Computed values

GGA-PBE gives the (010) surface of MnIrSi (Pnma) (5.8 Å film) a computed band gap of 0.00 eV. r²SCAN gives the (11-20) surface of HfNbC2 (P-6m2) (6.4 Å film) a computed band gap of 0.00 eV. GGA-PBEsol gives the (001) surface of CsI (Fm-3m) (15.3 Å film) a computed band gap of 3.93 eV. When bulk CsI (phase not stated) is measured, the band gap is 6.2 eV (Tl-activated, approximate). GGA-PBE gives the rhombohedral AgScS₂ (112̄0) surface (R3m, No. 160) (slab thickness = 7.5 Å) a computed band gap of 1.80 eV. GGA-PBEsol gives tetragonal perovskite SrSnO₃ a computed band gap of 1.82 eV. Experimentally, SrSnO3 (Pnma) has an optical gap of 3.88 eV (298 K, direct allowed, undoped sample, UV-visible absorption). GGA-PBEsol gives orthorhombic NbSb₂O₇F (Cmmm, No. 65) a computed band gap of 0.00 eV. rSCAN gives sulvanite-type Cu3TaS4 (P-43m) a computed band gap of 2.09 eV. Measurements on it find a band gap of 2.83 eV (powder, optical spectroscopy). PW91 gives the tetragonal Cs₂CdF₄ (001) surface (I4/mmm, No. 139) (slab thickness = 14.9 Å) a computed band gap of 4.04 eV. GGA-PBEsol predicts that rhombohedral SiSn (R3̄m, No. 166) has a computed band gap of 0.34 eV. PW91 predicts that trigonal KAgBr₂ (P3̄m1, No. 164) has a computed band gap of 2.37 eV. r²SCAN predicts that the trigonal InAlNSb (112̄0) surface (P3m1, No. 156) (slab thickness = 7.7 Å) has a computed band gap of 0.20 eV. HSE06@PBE gives a nanosheet of tetragonal MgPbO₂ (P4mm, No. 99) (4-layer) a computed band gap of 2.93 eV. HSEsol predicts that W3MoSe4TeS3 (Pm) has a computed band gap of 1.17 eV. r²SCAN+SOC gives the orthorhombic ZrTiN (100) surface (Cmmm, No. 65) (slab thickness = 13.9 Å) a computed band gap of 0.00 eV. LDA gives the (010) surface of CoNiGe2 (Pmn21) (21.3 Å film) a computed band gap of 0.00 eV. LDA predicts that the (100) surface of Cr2In (I4/mmm) (9.0 Å film) has a computed band gap of 0.00 eV. GGA-PBE gives the trigonal PtSeTe (101̄0) surface (P3̄m1, No. 164) (slab thickness = 17.0 Å) a computed band gap of 0.00 eV. LDA predicts that In3GaN4 (Cm) has a computed band gap of 0.26 eV. SCAN predicts that a sheet of Mo3SeS5 (Cm) (2 layers) has a computed band gap of 1.20 eV. GGA-PBEsol gives the (001) surface of GaAlS3 (C2/m) (20.6 Å film) a computed band gap of 1.31 eV. r²SCAN+D3(BJ) predicts that monoclinic InSbTe₃ (C2/m, No. 12) has a computed band gap of 0.00 eV. PBE+D3 predicts that the (110) surface of Cd2SSe (P4/mmm) (8.3 Å film) has a computed band gap of 0.00 eV. HSE gives Ge-III a computed band gap of 0.77 eV. SCAN predicts that monoclinic Zr₂SnPtS₈ (C2/m, No. 12) has a computed band gap of 1.00 eV. GW (G0W0 from PBEsol) gives cubic CsRbPtCl₆ (F4̄3m, No. 216) a computed band gap of 4.20 eV. GGA-PBEsol gives monoclinic In₄Ga₂Al₃Sb₃As₆ (Cm, No. 8) a computed band gap of 0.00 eV. GGA-PBEsol predicts that a (100)-oriented slab of PtSi (t ≈ 11 Å, outermost Si atoms replaced with Ge) has a computed band gap of 0.00 eV. HSE predicts that a (100)-oriented slab of Al₅P₃As₂ (approx. thickness: 8 Å, orientation: {110} (parent cubic basis), substitution: Sb for outermost As) has a computed band gap of 1.90 eV. HSE predicts that trigonal In₂AlSbAs₂ (P3m1, No. 156) has a computed band gap of 0.17 eV. GGA-PBE predicts that the (100) surface of WMoN2 (Imm2) (5.7 Å film) has a computed band gap of 0.00 eV. HSE gives a nanosheet of rhombohedral Sb₂Te₃ (R3̄m, No. 166) (1 monolayer) a computed band gap of 1.02 eV. In the lab, bulk Sb2Te3 (tetradymite, R-3m) shows a band gap of 0.3 eV (298 K). HSE gives a sheet of ZrTeSe a computed band gap of 0.25 eV.